Compound & Space group & System & Functional & Remark & Result & experiment \\
\hline
Cr$_{2}$O$_{2}$Se & I4$_{1}$md, #109 & at 4.5 GPa & DFT (r2SCAN) & - & density of states within about 0.2 eV of the Fermi level 0.267 states/eV per atom; spin polarisation near the Fermi level 24.47 %; largest spin moment on one atom 2.590 μB & - \\
NaNiS$_{2}$ & C2/c, #15 & - & DFT (PBEsol) & - & calculated band gap 0.00 eV & - \\
Cu$_{3}$In$_{2}$GaSe$_{6}$ & P$\bar{4}$m2, #115 & +1% biaxial strain in the (001) plane, other dimensions held & revPBE+D3(BJ) & - & energy relative to the unstrained cell 1.441 meV/atom; mean in-plane stress, positive in tension 1.321 GPa & - \\
Sc$_{2}$InAlO$_{6}$ & R3, #146 & - & HSE03 & - & calculated band gap 4.93 eV & - \\
Rb$_{2}$Zr$_{2}$O$_{5}$ & P4/mmm, #123 & - & SevenNet-0 (machine-learned potential) & - & volume 17.4 Å³/atom & - \\
TaPt$_{2}$Te$_{6}$ & C2/m, #12 & - & rev-vdW-DF2 & - & energy of formation -0.26 eV/atom & - \\
cubic perovskite CsCaCl3 & Pm-3m & +3% biaxial strain in the (110) plane, other dimensions held & PET-MAD-S 1.6+D3(BJ) (machine-learned potential) & - & lowest optical phonon at the zone centre (negative if imaginary) 38.23 cm⁻¹ & - \\
MgHg$_{2}$Te$_{3}$ & I$\bar{4}$m2, #119 & - & DFT (PBEsol) & - & lattice constant a 4.609 Å; lattice constant c 19.31 Å; density 6.544 g/cm³; mean distance to the nearest neighbour 2.803 Å; shortest distance from Mg to its first shell of neighbours 2.788 Å; longest distance from Mg to its first shell of neighbours 2.788 Å & - \\
CrPCl & P3m1, #156 & - & DFT-LDA & - & net moment 0.67 μB/atom & - \\
WMoO$_{4}$ & Cm, #8 & at 1.5 GPa & PBE+D3(BJ) & - & hole mass (harmonic mean over directions) 0.453 m_e & - \\
silicon carbide & R$\bar{3}$m, #166 & +0.8% uniaxial strain along [11-20] & AM05 & without LO-TO splitting & top optical phonon 935 cm-1 & unstrained SiC (3C (zinc blende), F-43m): highest zone-centre phonon 797.5 cm⁻¹ (292 K, FTIR reflectance) \\
potassium hexachlorostannate & P2$_{1}$/c, #14 & +1.6% biaxial strain in the (010) plane & DFT (r2SCAN) & - & longest distance from Sn to its first shell of neighbours 2.455 Å & - \\
Cd$_{2}$HgS$_{3}$ & I$\bar{4}$m2, #119 & -1% biaxial strain in the (001) plane & PET-OMat-S+D3(BJ) (machine-learned potential) & - & energy relative to the unstrained cell 0.704 meV/atom; mean in-plane stress, positive in tension -0.443 GPa & - \\
PbSnAsF & Amm2, #38 & on the lattice of PbSnPF & rev-vdW-DF2 & - & mean distance to the nearest neighbour 2.705 Å; mean distance from the As site to its 5 nearest neighbours 2.834 Å & - \\
ZrTi$_{3}$O$_{8}$ & P$\bar{4}$m2, #115 & - & DFT (PBEsol) & - & calculated smallest direct gap 2.206 eV & - \\
HfVO$_{4}$ & Cmmm, #65 & - & DFT (PBEsol) & - & density of states within about 0.2 eV of the Fermi level 0.582 states/eV per atom; spin polarisation near the Fermi level 99.99 %; largest spin moment on one atom 1.017 μB & - \\